First-principles data

At the HSE06@PBE level, a two-dimensional crystal of ZnCl2 (zinc chloride) (+1% in-plane biaxial strain) shows a calculated band gap of 5.85 eV.
At the PBE level, Ti3C2 in No. 160 shows an average DOS within approximately ±0.2 eV of the Fermi level of 0.461 states/eV per atom.
According to PBEsol, TaNbP2 in No. 44 (remark: doubtful: the k-mesh, or the interpolation on it, may be too coarse) has a lowest optical phonon frequency at Γ (imaginary shown as negative) of 162.2 1/cm.
According to PBE, VCu2Ge in No. 123 (constrained to the VZn2Ge lattice) has an average DOS within approximately ±0.2 eV of the Fermi level of 0.627 states/eV per atom and an average v_F of 2.858 10⁵ m/s.
According to PET-OMAD-S+D3(BJ) (machine-learned potential), MoSSe in P-6m2 (at 1 GPa) has a volume of 17.2 A^3/atom.
At the LDA level, PbGeSi2N4O2 in No. 1 shows a calculated band gap of 1.48 eV.
At the PBE+D3(BJ) level, 1T-titanium diselenide in No. 164 (-1.6% isotropic strain within the (0001) plane) shows an average DOS within approximately ±0.2 eV of the Fermi level of 0.326 states/eV per atom, an average v_F of 4.494 10⁵ m/s, an energy difference ΔE with respect to the unstrained lattice of 4.827 meV/atom and an average in-plane normal stress (+ tensile, − compressive) of -2.218 GPa.
According to PBE, PtPdTe2Se2 in Pm (at 1 GPa) has a calculated band gap of 0.00 eV.
According to WC, Ti3AlN4 in C2/m (remark: doubtful: it includes the strain energy of another functional's geometry) has a heat of formation of -1.98 eV per atom.
According to MACE-MPA-0 (machine-learned potential), GdYSi4 in No. 119 has a lowest optical phonon frequency at Γ (imaginary shown as negative) of 75.79 1/cm.
According to r²SCAN, Hf3ZrO8 in No. 115 has a calculated minimum vertical band gap of 4.957 eV.
At the LDA level, Sr2HfTiO6 in No. 38 (under +2.4% shear between [001] and [100]) (remark: doubtful) shows a directionally averaged hole effective mass (harmonic mean) of 1.335 m0.
According to MACE-MPA-0 (machine-learned potential), Pd4SiGe3 in No. 107 has a volume of 15.5 A^3/atom.
According to PBEsol, HfTiS4 in No. 11 has a lowest optical phonon frequency at Γ (imaginary shown as negative) of 53.61 1/cm.
At the LDA level, Mn2ZrTiO6 in No. 146 (-0.75% isotropic strain within the (0001) plane) shows a magnetization M of 0.00 Bohr magnetons per atom.
At the LDA level, a two-dimensional crystal of HfSSe (remark: doubtful) shows an EA of 5.25 eV.
At the MEAM (force field) level, Fe5Ni in C2/m shows a volume of 11.7 A^3/atom.
At the PBE level, TaNbCo4 in P-6m2 (spins ferromagnetic) (remark: doubtful) shows a magnetization M of 0.31 Bohr magnetons per atom.
As measured, NbC (Fm-3m) has a bulk modulus of 296 GPa. At the PBEsol level, NbC in P63/mmc shows a compression modulus of 291 GPa.
According to SCAN, Hf2Nb2TiC5 in No. 107 (at 8 gigapascals) has an average DOS within approximately ±0.2 eV of the Fermi level of 0.253 states/eV per atom.
At the PBE level, PrNiB4 in No. 139 shows a heat of formation of -0.51 eV per atom.
At the PBEsol level, Ti2NbTa2C5 in No. 160 shows an average DOS within approximately ±0.2 eV of the Fermi level of 0.308 states/eV per atom.
According to LDA, Pb8S2Se3Te3 in No. 25 (remark: without LO-TO splitting) has a top zone-centre optical mode of 198 1/cm.
At the PBEsol level, cesium silver antimony chloride double perovskite in No. 225 (under +5.4% shear between [110] and [001]) shows an energy difference ΔE with respect to the unstrained lattice of 2.405 meV/atom and a stress in shear of 0.482 GPa.
At the rigid-ion Morse (force field) level, Zr2TiSiO8 in No. 35 shows a compression modulus of 256 GPa.
When TaC (Fm-3m) is measured, the formation enthalpy is -144.63 kJ/mol (298 K). At the revPBE level, rock-salt tantalum carbide shows a heat of formation of -0.66 eV per atom.
At the PBE level, InAlN2 in No. 187 shows a volume of 12.9 A^3/atom.
According to PBEsol, a two-dimensional crystal of GaTe (gallium telluride) (uniaxial ΔL/L_0 = +3% along the in-plane direction orthogonal to a shortest lattice vector) has an avg. NN distance r_NN of 2.555 Å, a vertical distance between the top and bottom atoms of 4.945 Å, a min. Te–1NN distance of 2.671 Å, a longest Te–neighbour distance in the first coordination sphere of 2.692 Å and an in-plane lateral strain of -0.578 %.
In the lab, unstrained C (Fd-3m) shows a volume of 5.67 Å³/atom (293 K, diffraction). According to PBE, C in Fd-3m (+4.5% uniaxial strain along [001]) has a volume of 5.9 A^3/atom.
At the PBEsol level, CrFeP2 in No. 164 shows a heat of formation of -0.55 eV per atom.
In the lab, Fe3O4 (Fd-3m) shows a formation enthalpy of -1118.4 kJ/mol. At the r²SCAN level, cubic ferroferric oxide (remark: doubtful: it includes the strain energy of another functional's geometry) shows a heat of formation of -1.67 eV per atom.
At the r²SCAN level, Ge3Si3N8 in No. 5 shows an effective mass of electrons of 0.37 m0.